Computed values

Within r2SCAN, cesium silver lead fluoride (Cs$_2$AgPbF$_6$) (Fm$\bar{3}$m) is found to have an average volume per atom of 19.6 Å^3/atom.
Within HSE06, anti-K2NiF4-type Ca$_4$P$_2$O is found to have a calculated band gap of 2.04 eV.
Within r2SCAN, YZrTaO6 (Pc) (no spin) is found to have an E$_f$ of -3.57 eV atom⁻¹.
Within HSE06, K2HgSiTe4 (I-42m) is found to have an E$_f$ of -0.64 eV atom⁻¹.
manganese iridium silicide (MnIrSi) (Pnma) was studied in PBE, where its largest site-resolved magnetic moment equals 3.42 Bohr magnetons, its magnetization equals 0.00 T, its Fermi-level spin polarization magnitude equals 0.0 % and its min(E$_{non}$-FM) − E$_{FM}$ equals -30 meV per magnetic atom. In the lab, it shows an ordered moment of 3.8 μB (for Mn, non-collinear cycloidal magnetic structure, neutron scattering).
Within HSE06, Sr2Sb2O2S3 (C2) is found to have a calculated minimum direct band gap of 2.17 eV. In the lab, Sr2Sb2O2S3 (P21/c) shows a band gap of 2.44 eV (powder, diffuse reflectance).
AgBiO3 (R-3) was studied in r2SCAN+rVV10, where its E$_f$ equals -0.71 eV atom⁻¹.
Within r2SCAN+U, silver iron oxide (Ag$_3$Fe$_4$O$_8$) (C2/m) is found to have an average volume per atom of 13.0 Å^3/atom.
Cs$_2$AsF$_5$ (I4mm) was studied in G0W0 from r2SCAN, where its G0W0-corrected r2SCAN minimum direct band gap equals 8.18 eV and its difference between the direct and fundamental band gaps (G0W0 from r2SCAN) equals 0.00 eV.
Within LDA, cesium aluminum fluoride (Cs$_3$Al$_2$F$_9$) (R3m) is found to have a calculated minimum direct band gap of 7.38 eV.
yttrium magnesium silicide (YMgSi) (P$\bar{6}$2m) was studied in r2SCAN, where its largest site-resolved magnetic moment equals 0.25 Bohr magnetons, its magnetization equals 0.16 T, its Fermi-level spin polarization magnitude equals 6 % and its min(E$_{non}$-FM) − E$_{FM}$ equals 31 meV per magnetic atom.
Fe2CoIr (P4/mmm) was studied in r2SCAN+rVV10, where its largest site-resolved magnetic moment equals 3.31 Bohr magnetons, its magnetization equals 1.19 T, its Fermi-level spin polarization magnitude equals 0.0 % and its min(E$_{non}$-FM) − E$_{FM}$ equals -14 meV per magnetic atom.